Calculated properties

PBE0 gives ordered Sc0.5Al0.5N (P4/mmm, no. 123) a theoretical min. direct gap of 2.484 eV. In the lab, Sr3NSb (Pm-3m) shows an optical gap of 1.15 eV (at an unstated temperature, by diffuse reflectance, on a powder). GGA-PBEsol gives antiperovskite Sr3NSb (Pm-3m, no. 221) a theoretical min. direct gap of 0.187 eV. HSE06 hybrid DFT predicts that AlIn2PAs2 (I-4m2, no. 119) (keeping the In2GaPAs2 lattice) has a theoretical min. direct gap of 1.509 eV. Experimentally, PbCl2 (orthorhombic, Pnma) has a band gap of 4.88 eV (298 K). HSE06@PBE predicts that plumbous chloride (Fm-3m, no. 225) has a theoretical min. direct gap of 5.195 eV. GW (G₀W₀@PBE) gives dilithium cyanamide (I4/mmm, no. 139) (+5.4% shear, axes [100] and [001]) (remark: doubtful: the step to a band edge, which was taken from another method's bands, may not hold here) a theoretical min. direct gap of 5.946 eV. HSE06 hybrid DFT gives NaNCO (R3m, no. 160) a theoretical min. direct gap of 6.171 eV. HSE06@PBE predicts that aluminium trichloride (R-3c, no. 167) has a theoretical min. direct gap of 4.793 eV. Measurements on unstrained ZnS (β, F-43m) find a band gap of 3.6 eV (0 K). GW (G₀W₀@PBE) gives zinc-blende ZnS (F-43m) (-0.75% uniaxial strain along [111]) a theoretical min. direct gap of 3.365 eV. Measurements on unstrained SrSe (NaCl structure, Fm-3m) find a smallest direct gap of 4.47 eV (2 K, at X). GW (G₀W₀@PBEsol) gives rock-salt SrSe (Fm-3m) (+1.5% uniaxial strain along [001]) a theoretical min. direct gap of 4.066 eV. Experiment gives CuI (F-43m) a band gap of 2.95 eV. GGA-PBE predicts that CuI (Cmcm) has a theoretical min. direct gap of 0.567 eV. As measured, CaF2 (Fm-3m) has a smallest direct gap of 12.1 eV (far-UV reflectance). r2SCANh gives α-calcium difluoride a theoretical min. direct gap of 9.347 eV. Experiment gives ZnTe (cubic, F-43m) at ambient pressure a band gap of 2.26 eV (300 K). GGA-PBE gives zinc telluride (external pressure of 1 GPa) a theoretical min. direct gap of 1.477 eV. HSE06@PBE gives Ba2PI (R-3m, no. 166) a theoretical min. direct gap of 1.893 eV. HSE06 hybrid DFT predicts that InAl2Sb3 (indium aluminum antimonide) (P3m1, no. 156) has a theoretical min. direct gap of 1.490 eV. HSE06 hybrid DFT gives GeSi3 (P-4m2) a theoretical min. direct gap of 1.513 eV. GGA-PBE predicts that SnGeO4 (I-4m2) (-4.5% biaxial strain in the (100) plane, other dimensions held) has a theoretical min. direct gap of 2.687 eV.